Q: What does r2SCAN-L give for Ca on the Mg site (Ca_Mg) in MgPt3O6 [Cmmm] (1 in 6)?
A: The theoretical largest spacing between adjacent energy levels near the Fermi level is 0.386 eV and the theoretical gap between the highest occupied and lowest unoccupied levels is 0.386 eV.

Task: estimate the r2SCAN result for ZrNiSi2 [Cmcm].
Answer: a-axis length 3.698 Å, b-axis length 16.47 Å and lattice parameter c 3.817 Å

Task: estimate the r2SCAN result for FePS [P21/c].
Answer: a-axis length 5.499 Å, b-axis length 5.489 Å, lattice parameter c 5.543 Å and β (conventional cell) 111.1 °

Task: estimate the DD-PBE0 result for Cd on the Zn site (Cd_Zn) in ZnGa2Se4 (zinc selenogallate) [P-42m] (25% Cd).
Answer: theoretical largest spacing between adjacent energy levels near the Fermi level 2.060 eV and theoretical gap between the highest occupied and lowest unoccupied levels 2.060 eV
When undoped ZnGa2Se4 (phase not stated) is measured, the band gap is 2.2 eV (298 K, approximate).

Q: What does r2SCAN give for the (001) surface of TaPt [Cmcm] (13.4 Å film)?
A: The surface formation energy is 2.54 J/m^2.

Task: estimate the HSE06 result for the (110) surface of MnRh2Al3 [P4/mmm] (8.3 Å film).
Answer: theoretical band gap 0.00 eV

Q: What does HSE06 give for La4PtSeTe2 [Imma]?
A: The theoretical band gap is 0.00 eV.

Q: What does r2SCAN give for SrIr2Si2 [I4/mmm]?
A: The atomic volume is 17.8 Å^3/atom.

Task: estimate the PBEsol result for a neutral Li interstitial in LaBrI2 [P21/m] (32-atom cell, from the pure elements).
Answer: ΔE_f -0.15 eV

Q: What does PBEsol give for neutral Au on the Nb site (Au_Nb) in NbAuAl [P-6m2] (36-atom cell, from the pure elements)?
A: The ΔE_f is 0.03 eV.

Q: What does SevenNet-0 (machine-learned potential) give for N on the O site (N_O) (4-fold site) in Ba2Sc2O5 [Cm] (1 in 20)?
A: The ΔE_sub is 5.00 eV.

Task: estimate the HSE06 result for ScPdGa [Pnma].
Answer: density of states within about 0.4 eV of the Fermi energy 0.374 states/eV per atom

Q: What does r2SCAN give for CaPdCuZn [R3m]?
A: The heat of formation is -0.41 eV per atom.

Task: estimate the r2SCAN-L result for Pt12HfIn7 [P3m1] (middle pair) (remark: doubtful: it includes the strain energy of another functional's geometry).
Answer: pair binding energy (negative = bound) -0.563 eV

Q: What does HSE06 give for the (11-20) surface of MgSc2O [R3m] (8.0 Å film) (remark: doubtful: it includes the strain energy of another functional's geometry)?
A: The surface formation energy is 1.08 J/m^2.

Task: estimate the r2SCAN+D3(BJ)-ATM result for Hf on the Nb site (Hf_Nb) in Ba3SrNb2O9 [P-3m1] (1 in 4).
Answer: ΔE_sub 0.87 eV

Task: estimate the GFN1-xTB (tight binding) result for ordered W0.5Mo0.5SSe [P3m1] (remark: doubtful: it relaxed to a cell whose proportions differ from the given one's by over 8%).
Answer: theoretical largest spacing between adjacent energy levels near the Fermi level 1.073 eV and theoretical gap between the highest occupied and lowest unoccupied levels 1.073 eV
In experiments on W0.5Mo0.5SSe (alloy, P63/mmc), the optical gap is 1.74 eV (nanostructure, UV-Vis absorbance).

Q: What does r2SCAN give for neutral interstitial Hf (Hf_i) in Hf6Ir5Rh [P-1] (24-atom cell)?
A: The density of states within about 0.4 eV of the Fermi energy is 0.478 states/eV per atom.

Task: estimate the r2SCAN+D3(BJ) result for a 2D slab of Mo2ReS5Te [Cm] (2 layers).
Answer: avg. NN distance r_NN 2.411 Å, separation of the outermost nuclei along the surface normal 9.809 Å and average spacing between adjacent layers 6.368 Å

Task: estimate the r2SCAN+D4 result for a neutral Ga vacancy (site 5 of 5) in InGa5Sb6 [P3m1] (36-atom cell) (remark: doubtful: the moment doesn't fit the electron count, so bands are partly filled on this k-mesh).
Answer: net spin magnetic moment per cell 0.589 Bohr magnetons and maximum local spin moment 0.077 Bohr magnetons

Q: What does WC give for ordered Mg0.5Zn0.5Ag [P4/mmm]?
A: The K_0 is 95 GPa.

Task: estimate the r2SCAN result for Rb4PtAsP [C2/m].
Answer: density of states within about 0.4 eV of the Fermi energy 0.701 states/eV per atom and Rb4PtAs2–Rb4PtP2 mixing energy (R-3m endmembers as reference) -0.771 meV/atom

Task: estimate the r2SCAN+SOC result for Zn on the Ag site (Zn_Ag) in AgCu3 [P4/mmm] (12.5% Zn).
Answer: density of states within about 0.4 eV of the Fermi energy 0.265 states/eV per atom

Q: What does SCAN give for ScTiHf2Pd12 [I4/mmm] (remark: doubtful: it includes the strain energy of another functional's geometry)?
A: The ScHfPd6–TiHfPd6 mixing energy (P4/mmm endmembers as reference) is -12.02 meV/atom.